Calculated properties

According to DFT-PBEsol, antifluorite Li2O has a volume of 8.0 Å³/atom. When it is measured, the volume is 8.26 Å³/atom (diffraction).